rubidium silver bismuth chloride(1 0 0) surface (I4/m), 7.3 Å thick by SG4 -> ionization potential (IP) 6.2 eV
Mo2TiS6 (Cm), two-dimensional crystal, number of layers: 1 by HSE06+D3(BJ) -> ionization potential (IP) 6.6 eV
RbBiF6 (R-3), (11-20) surface, 15.7 Å film by TM -> ionization potential (IP) 9.7 eV
Te2As2Se (R-3m), two-dimensional crystal, 2-layer stack by LAK -> ionization potential (IP) 4.7 eV
PbFrCO3F(11-20) surface (P-6m2), 10.8 Å thick by r2SCAN+rVV10 -> ionization potential (IP) 5.6 eV
Sb2SSeTe (Cm), two-dimensional crystal, 2-layer stack by r2SCAN+D3(BJ) (remark: doubtful) -> ionization potential (IP) 5.6 eV
ZrHfSSe3 (Cm), two-dimensional crystal, 3-layer stack by LDA -> ionization potential (IP) 5.9 eV
Pb3SeTe2(0 1 0) surface (Pmmn), 9.5 Å thick by PBEsol -> ionization potential (IP) 4.5 eV
TiKPSe5(1 1 0) surface (C2/m), 13.5 Å thick by r²SCAN -> ionization potential (IP) 5.9 eV
K3BAs2 (C2/c), (110) surface, 12.6 Å film by r2SCAN+D3(BJ)-ATM+SOC -> ionization potential (IP) 2.9 eV
SnTa2O6(0 1 0) surface (C2/m), 3.8 Å thick by HSE06 -> ionization potential (IP) 6.3 eV
CdCrO6I(11-20) surface (P312), 5.1 Å thick by PBEsol (remark: not the ground state) -> ionization potential (IP) 5.6 eV
bismuth selenide(1 0 0) surface (P2_1/m), 21.7 Å thick by optB86b-vdW -> ionization potential (IP) 5.8 eV
strontium titanate(0 1 0) surface (P2_1/m), 3.8 Å thick by PBEsol -> ionization potential (IP) 5.3 eV [observed: SrTiO3 (cubic perovskite, Pm-3m): ionisation energy = 7.5 eV ((001) face, photoelectron spectroscopy)]
MgCdSSe (Cm), (010) surface, 10.4 Å film by PBEsol -> ionization potential (IP) 6.1 eV
IrCuS2(1 0 0) surface (C2/m), 11.7 Å thick by PBEsol -> ionization potential (IP) 4.2 eV
Zn3Cd2SSe4(1 0 0) surface (C2), 9.1 Å thick by PBEsol -> ionization potential (IP) 5.5 eV
ZnCd3S2Se2(0 1 0) surface (Amm2), 5.3 Å thick by TASK -> ionization potential (IP) 5.0 eV
tellurium trioxide (C2/m), two-dimensional crystal, number of layers: 1 by r2SCAN+rVV10 -> ionization potential (IP) 9.6 eV
NbRbS3(0 1 0) surface (Cmc2_1), 18.2 Å thick by TASK -> ionization potential (IP) 4.7 eV
SnLiCsCl6(11-20) surface (P312), 13.0 Å thick by HSE06 -> ionization potential (IP) 7.3 eV
Ga4InSb5(1 0 0) surface (Imm2), 8.8 Å thick by PBEsol -> ionization potential (IP) 4.6 eV
Mo2SeS3, sheet by sX-LDA (remark: doubtful) -> ionization potential (IP) 6.4 eV
calcium orthostannate(1 0 0) surface (Pbam), 8.6 Å thick by optB88-vdW -> ionization potential (IP) 5.6 eV
GaCaLiF6(11-20) surface (P312), 7.6 Å thick by r²SCAN -> ionization potential (IP) 8.8 eV
GaInTe2(1 0 1) surface (I4/mcm), 5.2 Å thick by HSE06 -> ionization potential (IP) 4.9 eV
W2S3Te (C2/m), sheet, 4 layers by LDA -> ionization potential (IP) 4.5 eV
Rh2LaB2N(1 0 0) surface (I4/mmm), 3.9 Å thick by r²SCAN -> ionization potential (IP) 4.0 eV
AlGaS3(0 1 0) surface (Pnma), 7.1 Å thick by LDA -> ionization potential (IP) 6.6 eV
RhZrAs(1 1 0) surface (F-43m), 8.5 Å thick by r²SCAN -> ionization potential (IP) 3.9 eV
cesium dibromoiodide(10-10) surface (R-3m), 11.1 Å thick by HSE06 -> ionization potential (IP) 6.6 eV
Al2Ga3P4Sb(11-20) surface (R3m), 7.9 Å thick by PBEsol -> ionization potential (IP) 5.2 eV